Calculated properties

With r2SCAN+SOC, we obtain for RuY (space group Pm-3m) an average volume per atom of 19.5 A^3/atom. With MACE-MPA-0 (machine-learned potential), we obtain for brownmillerite Ba2In2O5 (+1% biaxial strain in the (001) plane) an average volume per atom of 18.0 A^3/atom. Experiment gives unstrained Ba2In2O5 (Ima2) a volume of 16.97 Å³/atom (diffraction). Calculations on Al2Ga2SeTe5 (space group P1) with DFT-r2SCAN yield an average volume per atom of 31.6 A^3/atom. Calculations on ordered Hg0.8Cd0.2S (space group R3m) with Stillinger-Weber (force field) yield an average volume per atom of 25.1 A^3/atom. Calculations on CGaHfTa (space group P-3m1) (+0.5% biaxial strain in the (11-20) plane) with DFT-HSE06 yield an average volume per atom of 15.3 A^3/atom. With DFT-HSE06, we obtain for Cs2Li2MgS4Zn (space group C222) an average volume per atom of 24.2 A^3/atom. With r2SCAN+SOC, we obtain for KRbLaYTe4 (space group P2/m) (-1.6% biaxial strain in the (001) plane) an average volume per atom of 38.0 A^3/atom. Calculations on ordered Sr0.5Ca0.5Cu (space group Fm-3m) with DFT (LDA) yield an average volume per atom of 22.1 A^3/atom. With DFT-HSE06, we obtain for Mg4NiRh (space group Cmmm) an average volume per atom of 16.9 A^3/atom. With DFT (LDA), we obtain for CdCu2I4 (space group I-42m) an average volume per atom of 29.8 A^3/atom. With GFN1-xTB (tight binding), we obtain for Al5P3As2 (space group R3m) (+2.4% biaxial strain in the (0001) plane) an average volume per atom of 22.2 A^3/atom. With DFT-HSE06, we obtain for MgSSe4Zn4 (space group R3m) an average volume per atom of 23.1 A^3/atom. Calculations on Nb5Pt (space group Cmmm) with DFT-PBEsol yield an average volume per atom of 17.0 A^3/atom. Calculations on GaGe2In2S6Sc (space group C2) with DFT-HSE06 yield an average volume per atom of 22.1 A^3/atom. With MS-PBEl, we obtain for As2Ta (space group P6222) (at 10 GPa) an average volume per atom of 15.6 A^3/atom. With DFT (LDA), we obtain for Ti2MoAlN2 (space group Imm2) (at 8 GPa) an average volume per atom of 11.2 A^3/atom. Calculations on NiGa2S4 (space group C2/m) with r2SCAN+rVV10 yield an average volume per atom of 19.4 A^3/atom. With DFT-PBEsol, we obtain for AsBaSb (space group Amm2) an average volume per atom of 31.1 A^3/atom. With vdW-DF3-opt1, we obtain for ordered Hg0.5Cd0.5Te (space group P3m1) an average volume per atom of 30.0 A^3/atom. With DFT (LDA), we obtain for In3AlN4 (space group R3m) an average volume per atom of 14.0 A^3/atom. Calculations on In5N4P (space group R3m) (at 5 GPa) with SevenNet-l3i5 (machine-learned potential) yield an average volume per atom of 17.0 A^3/atom. With DFT (LDA), we obtain for Al2AsBiIn2Sb2 (space group Fmm2) an average volume per atom of 30.1 A^3/atom. With TM, we obtain for RhSn2 (space group I4/mcm) an average volume per atom of 19.3 A^3/atom. In experiments on it, the volume is 19.25 Å³/atom (diffraction). Calculations on HgBe7S5Se3 (space group P3m1) with r2SCAN0+SOC yield an average volume per atom of 16.5 A^3/atom. With r2SCAN-L, we obtain for InHCl (space group I4/mmm) (at 4 GPa) an average volume per atom of 19.9 A^3/atom. With DFT-PBEsol, we obtain for CaGeRhSi2 (space group I4mm) an average volume per atom of 17.5 A^3/atom. Calculations on NNaO2 (space group Imm2) with DFT-r2SCAN yield an average volume per atom of 12.8 A^3/atom. In experiments on it, the volume is 13.83 Å³/atom (diffraction). With HSEsol, we obtain for CuGaSSe (space group Cc) an average volume per atom of 19.8 A^3/atom. Calculations on AuGaTe2 (space group P1) with DFT-HSE06 (remark: doubtful: it relaxed to a cell whose proportions differ from the given one's by over 8%) yield an average volume per atom of 32.2 A^3/atom. Calculations on K2RhO2F (space group P-3m1) with BEEF-vdW yield an average volume per atom of 14.9 A^3/atom. Calculations on NaAgPtF6 (space group P312) with r2SCAN-L yield an average volume per atom of 14.8 A^3/atom. Calculations on Al2CsRbS4 (space group C2) (-2% uniaxial strain along [010]) with MS0 yield an average volume per atom of 30.4 A^3/atom.